Computed values

formula, symmetry, system, functional, remark, volume [Å³/atom], observed
ordered K2Si0.5Ge0.5As2, #23, -, DFT-PBEsol, -, 30, -
MgZrN2, #141, -, DFT-r2SCAN, -, 11, -
SrCaPt2Ga, #44, biaxially strained by -1.5% in the (010) plane, DFT-r2SCAN, -, 22, -
MgHfN2, I41/amd, +1.2% uniaxial strain along [100], PET-OMat-S (machine-learned potential), -, 11, -
SiGe, Pmm2, -, PET-MAD-S 1.6 (machine-learned potential), -, 21, -
Ti2RhAl3, #156, -, DFT-HSE06, -, 16, -
WNb2C2Si, #194, -, PET-OMat-S (machine-learned potential), -, 13, -
Sc2O2S, #164, biaxially strained by -1.5% in the (0001) plane, DFT-r2SCAN, -, 13, unstrained Sc2O2S (P63/mmc): volume = 13.43 Å³/atom (diffraction)
MoTaC2, #156, -, DFT-HSE06, -, 12, -
BaZnAl3, #119, -, DFT-r2SCAN, -, 23, -
TbRu2B2, #139, -, SevenNet-l3i5 (machine-learned potential), -, 14, -
ordered Sn0.6Ge0.1Si0.3, #160, -, GFN1-xTB (tight binding), -, 29, -
BeHg3S4, I-42m, -, r2SCAN0+SOC, -, 22, -
W2CoRh, Pmm2, -, BEEF-vdW, -, 14, -
3C-SiC, -, biaxially strained by +1% in the (110) plane, PBEsol+D3, -, 11, unstrained SiC (F-43m): volume = 10.35 Å³/atom (diffraction)
SeS, #1, biaxially strained by +3% in the (010) plane, rVV10, doubtful: it relaxed to a cell whose proportions differ from the given one's by over 8%, 26, -
V3Mo2, #166, 6 GPa, AM05, -, 13, -
Ge5Si, #156, -, GFN1-xTB (tight binding), -, 24, -
SnZn3Se2STe, #8, -, DFT-r2SCAN, -, 25, -
scheelite-type LaAsO4, -, -, DFT-PBEsol, -, 13, -
TaZr2, #191, -, SOGGA, -, 20, -
SrAuGa2Sn, #44, -, SevenNet-l3i5 (machine-learned potential), -, 24, -
CsVOBr3Cl, #1, -, mBEEF, -, 33, -
ZrSc5C3, #8, -, DFT-r2SCAN, -, 18, -
Nb8AsP7, Cmm2, -0.8% biaxial strain in the (010) plane, DFT-PBEsol, -, 16, -
WAu3, #129, -, DFT-HSE06, -, 17, -
ordered Cd0.75Zn0.25Te0.25S0.75, #25, -, DFT-r2SCAN, -, 26, -
NaBrF2, #194, 4 GPa, DFT-HSE06, -, 17, -
Zn4SeS2Te, Cm, -, DFT-PBEsol, -, 22, -
La2Pd2PSbO2, #99, -, DFT-PBEsol, -, 19, -
Nb4CuSn, I422, -, SevenNet-0 (machine-learned potential), -, 18, -
Ga4Se3S5, P1, +2.4% biaxial strain in the (001) plane, PET-OMat-S (machine-learned potential), -, 26, -